{"formula": "cubic CsPbBr3", "sg": "Pm-3m", "case": "uniaxially strained by +3% along [110], zero transverse strain", "xc": "GGA-PBEsol", "remark": "without LO-TO splitting", "highest phonon wavenumber at q = 0 (without LO–TO splitting) [cm-1]": 98}
{"formula": "trigonal indium gallium nitride (In2GaN3)", "sg": "P-3m1", "case": "(10-10)-plane biaxial strain: +2.25%, cell clamped out of plane", "xc": "LDA", "remark": "without LO-TO splitting", "highest phonon wavenumber at q = 0 (without LO–TO splitting) [cm-1]": 538}
{"formula": "tetragonal NbRuCo2 intermetallic", "sg": "P4/mmm", "xc": "PET-OMat-S (machine-learned potential)", "remark": "without LO-TO splitting", "highest phonon wavenumber at q = 0 (without LO–TO splitting) [cm-1]": 230}
{"formula": "tetragonal KZn2Ga2 intermetallic", "sg": "P4/nmm", "xc": "SevenNet-l3i5 (machine-learned potential)", "remark": "without LO-TO splitting", "highest phonon wavenumber at q = 0 (without LO–TO splitting) [cm-1]": 137}
{"formula": "ZnHgS2", "sg": "P3m1", "case": "on the lattice of CdHgS2", "xc": "PET-OMat-S (machine-learned potential)", "remark": "without LO-TO splitting", "highest phonon wavenumber at q = 0 (without LO–TO splitting) [cm-1]": 258}
{"formula": "SnNb2CGe2", "sg": "I-4m2", "xc": "PET-OMAD-S (machine-learned potential)", "remark": "without LO-TO splitting", "highest phonon wavenumber at q = 0 (without LO–TO splitting) [cm-1]": 699}
{"formula": "rhombohedral lanthanum lutetium aluminum oxide (La2LuAlO6)", "sg": "R-3", "xc": "LDA", "remark": "without LO-TO splitting", "highest phonon wavenumber at q = 0 (without LO–TO splitting) [cm-1]": 720}
{"formula": "delta-NbN", "case": "at a pressure of 12 GPa", "xc": "rVV10", "remark": "without LO-TO splitting", "highest phonon wavenumber at q = 0 (without LO–TO splitting) [cm-1]": 409}
{"formula": "trigonal indium aluminum antimonide (InAlSb2)", "sg": "P3m1", "case": "(0001) biaxial strain, ε = -1.2%", "xc": "GGA-PBE", "remark": "without LO-TO splitting", "highest phonon wavenumber at q = 0 (without LO–TO splitting) [cm-1]": 299}
{"formula": "orthorhombic lead titanium oxide (PbTiO3)", "sg": "Amm2", "case": "(001) biaxial strain, ε = +0.75%", "xc": "SevenNet-l3i5 (machine-learned potential)", "remark": "without LO-TO splitting", "highest phonon wavenumber at q = 0 (without LO–TO splitting) [cm-1]": 580, "measured": "unstrained PbTiO3 (tetragonal perovskite, P4mm): highest zone-centre phonon 626.8 cm⁻¹ (ceramic, 300 K, unpolarised Raman)"}
{"formula": "orthorhombic PtPd3Ge2Si2", "sg": "Amm2", "xc": "MACE-MPA-0 (machine-learned potential)", "remark": "without LO-TO splitting", "highest phonon wavenumber at q = 0 (without LO–TO splitting) [cm-1]": 288}
{"formula": "trigonal Cs3Sb2Br9", "sg": "P-3m1", "case": "uniaxially strained by +2% along [1-100], zero transverse strain", "xc": "MACE-MPA-0+D3(BJ) (machine-learned potential)", "remark": "without LO-TO splitting", "highest phonon wavenumber at q = 0 (without LO–TO splitting) [cm-1]": 212, "measured": "unstrained Cs3Sb2Br9 (trigonal layered halide perovskite, P-3m1): highest zone-centre phonon 210.9 cm⁻¹ (powder, Raman scattering)"}
{"formula": "CuO", "sg": "Fm-3m", "case": "at 16 GPa", "xc": "GGA-PBEsol", "remark": "without LO-TO splitting", "highest phonon wavenumber at q = 0 (without LO–TO splitting) [cm-1]": 439, "measured": "CuO (monoclinic tenorite, C2/c) at ambient pressure: highest zone-centre phonon 633.5 cm⁻¹ (powder, in situ Raman)"}
{"formula": "rhombohedral scandium bismuth iron oxide (ScBi2FeO6)", "sg": "R3", "xc": "PET-OMat-S (machine-learned potential)", "remark": "without LO-TO splitting", "highest phonon wavenumber at q = 0 (without LO–TO splitting) [cm-1]": 632}
{"formula": "indium nitride (InN)", "case": "-0.5% axial strain in the [0001] direction", "xc": "PET-MAD-S 1.6 (machine-learned potential)", "remark": "without LO-TO splitting", "highest phonon wavenumber at q = 0 (without LO–TO splitting) [cm-1]": 570, "measured": "InN (F-43m): highest zone-centre phonon 457 cm⁻¹ (film, Raman scattering)"}
{"formula": "orthorhombic sodium zinc tin oxide (Na2ZnSnO4)", "sg": "C222_1", "xc": "MACE-MPA-0+D3(BJ) (machine-learned potential)", "remark": "without LO-TO splitting", "highest phonon wavenumber at q = 0 (without LO–TO splitting) [cm-1]": 646}
{"formula": "Mo5Co3Pt2", "sg": "P4/mmm", "xc": "MACE-MPA-0 (machine-learned potential)", "remark": "without LO-TO splitting", "highest phonon wavenumber at q = 0 (without LO–TO splitting) [cm-1]": 219}
{"formula": "matlockite-type BaFI", "xc": "GGA-PBEsol", "remark": "without LO-TO splitting", "highest phonon wavenumber at q = 0 (without LO–TO splitting) [cm-1]": 244}
{"formula": "rhombohedral magnesium zinc oxide (MgZnO2)", "sg": "R-3m", "case": "(0001)-plane biaxial strain: -1.5%, cell clamped out of plane", "xc": "GGA-PBE", "remark": "without LO-TO splitting", "highest phonon wavenumber at q = 0 (without LO–TO splitting) [cm-1]": 539}
{"formula": "cubic strontium magnesium bismuth oxide (Sr2MgBiO6)", "sg": "Fm-3m", "xc": "GGA-PBE", "remark": "without LO-TO splitting", "highest phonon wavenumber at q = 0 (without LO–TO splitting) [cm-1]": 677}
{"formula": "CsCl-type YZn", "xc": "PET-MAD-S 1.6 (machine-learned potential)", "remark": "without LO-TO splitting", "highest phonon wavenumber at q = 0 (without LO–TO splitting) [cm-1]": 142}
{"formula": "GeSi3", "sg": "Pmc21", "case": "+6.75% shear strain between [001] and [100]", "xc": "GFN1-xTB (tight binding)", "remark": "without LO-TO splitting", "highest phonon wavenumber at q = 0 (without LO–TO splitting) [cm-1]": 437, "measured": "Si0.75Ge0.25 (diamond-type random alloy, Fd-3m): highest zone-centre phonon 502 cm⁻¹ (film, 300 K, Raman scattering)"}
{"formula": "InGaAsSb", "sg": "Pmm2", "case": "+2.4% biaxial strain in the (001) plane, other dimensions held", "xc": "PET-MAD-S 1.6 (machine-learned potential)", "remark": "without LO-TO splitting", "highest phonon wavenumber at q = 0 (without LO–TO splitting) [cm-1]": 213}
{"formula": "rhombohedral Mg2TiSiO6", "sg": "R3", "xc": "MACE-MPA-0 (machine-learned potential)", "remark": "without LO-TO splitting", "highest phonon wavenumber at q = 0 (without LO–TO splitting) [cm-1]": 718}
{"formula": "trigonal titanium oxide (TiO2)", "sg": "P3_221", "case": "(0001) biaxial strain, ε = -1.6%", "xc": "GGA-PBE", "remark": "without LO-TO splitting", "highest phonon wavenumber at q = 0 (without LO–TO splitting) [cm-1]": 963, "measured": "unstrained TiO2 (P42/mnm): highest zone-centre phonon 828 cm⁻¹ (300 K, polarised Raman)"}
{"formula": "hexagonal zirconium titanium oxide (ZrTiO2)", "sg": "P-6", "xc": "SevenNet-l3i5 (machine-learned potential)", "remark": "without LO-TO splitting", "highest phonon wavenumber at q = 0 (without LO–TO splitting) [cm-1]": 600}
{"formula": "monoclinic indium gallium aluminum nitride (InGaAl2N4)", "sg": "Cm", "case": "-1.2% axial strain in the [010] direction", "xc": "GGA-PBEsol", "remark": "without LO-TO splitting", "highest phonon wavenumber at q = 0 (without LO–TO splitting) [cm-1]": 722}
{"formula": "antifluorite Mg2Sn", "sg": "Fm-3m", "case": "at a pressure of 1 GPa", "xc": "GGA-PBEsol", "remark": "without LO-TO splitting", "highest phonon wavenumber at q = 0 (without LO–TO splitting) [cm-1]": 240, "measured": "Mg2Sn (antifluorite, Fm-3m) at ambient pressure: highest zone-centre phonon 221 cm⁻¹ (ceramic, 300 K, Raman spectroscopy)"}
{"formula": "chalcopyrite BeGeP2", "case": "uniaxially strained by +3% along [001], zero transverse strain", "xc": "GGA-PBEsol", "remark": "without LO-TO splitting", "highest phonon wavenumber at q = 0 (without LO–TO splitting) [cm-1]": 588}
{"formula": "trigonal copper aluminum gallium oxide (Cu2AlGaO4)", "sg": "P-3m1", "xc": "GGA-PBE", "remark": "without LO-TO splitting", "highest phonon wavenumber at q = 0 (without LO–TO splitting) [cm-1]": 746}
{"formula": "tetragonal vanadium chromium nitride (VCrN2)", "sg": "P4/mmm", "xc": "SevenNet-l3i5 (machine-learned potential)", "remark": "without LO-TO splitting", "highest phonon wavenumber at q = 0 (without LO–TO splitting) [cm-1]": 512}
{"formula": "tetragonal calcium bismuth niobium oxide (Ca2BiNbO6)", "sg": "P4/mmm", "xc": "MACE-MPA-0 (machine-learned potential)", "remark": "without LO-TO splitting", "highest phonon wavenumber at q = 0 (without LO–TO splitting) [cm-1]": 687}